Calculated properties

When Ti2NF2I [Pmmm] is calculated with r2SCAN+rVV10, the density of electronic states g(E) within roughly 0.2 eV on either side of the Fermi level is 0.347 states/eV per atom.
When cubic MoC [Fm-3m] is calculated with r2SCAN, the density of electronic states g(E) within roughly 0.2 eV on either side of the Fermi level is 0.627 states/eV per atom and the average Fermi velocity is 6.018 10⁵ m/s.
When fluorite-type cobalt disilicide (+2.4% (001) biaxial strain, out-of-plane dimension fixed) is calculated with WC, the density of electronic states g(E) within roughly 0.2 eV on either side of the Fermi level is 0.375 states/eV per atom and the average Fermi velocity is 6.996 10⁵ m/s.
We ran PBEsol on a 2D slab of SrHfTe6 (strained +1% along both in-plane axes) and found that its density of electronic states g(E) within roughly 0.2 eV on either side of the Fermi level is 0.392 states/eV per atom, its energy difference ΔE with respect to the unstrained lattice is 2.829 meV atom⁻¹ and its average in-plane stress (tensile positive) is 1.884 N/m.
When TaRu2 [Fd-3m, #227] is calculated with rev-vdW-DF2, the density of electronic states g(E) within roughly 0.2 eV on either side of the Fermi level is 1.225 states/eV per atom.
When beta-FeB [Pnma] (-0.8% biaxial strain in the (001) plane) is calculated with BLYP, the density of electronic states g(E) within roughly 0.2 eV on either side of the Fermi level is 0.807 states/eV per atom, the spin polarisation in the vicinity of the Fermi level is -76.04 % and the max. atomic spin moment ms is 1.171 μB. In experiments on unstrained FeB (Pnma), the ordered moment is 1.1 μB (for Fe, 4 K, magnetisation).
We ran LDA on ordered Ta0.5Nb0.5Si0.5Ge0.5 [Pmm2, #25] and found that its density of electronic states g(E) within roughly 0.2 eV on either side of the Fermi level is 0.384 states/eV per atom.
We ran TPSS on CuSn2 [I4/mmm, #139] and found that its density of electronic states g(E) within roughly 0.2 eV on either side of the Fermi level is 0.388 states/eV per atom and its average Fermi velocity is 9.980 10⁵ m/s.
When ordered Sn0.5Si1.5GeC [Cm, #8] (uniaxial strain ε = +2% along [001]) is calculated with PBE, the density of electronic states g(E) within roughly 0.2 eV on either side of the Fermi level is 0.116 states/eV per atom.
When YAg2 [P6/mmm] (on the lattice of YGa2) is calculated with WC, the density of electronic states g(E) within roughly 0.2 eV on either side of the Fermi level is 0.716 states/eV per atom and the average Fermi velocity is 4.931 10⁵ m/s.
We ran RPBE on ZrW2Mo [P2/m, #10] and found that its density of electronic states g(E) within roughly 0.2 eV on either side of the Fermi level is 0.816 states/eV per atom, its average Fermi velocity is 4.761 10⁵ m/s, its VRH shear modulus G is 75.91 GPa, its VRH-averaged elastic modulus E is 203.8 GPa, its Poisson's ratio (Hill) is 0.342 and its isotropic aggregate VP is 4.900 km/s.
We ran PBE on Ag3Cu3SnSb [Pmm2] and found that its density of electronic states g(E) within roughly 0.2 eV on either side of the Fermi level is 0.228 states/eV per atom.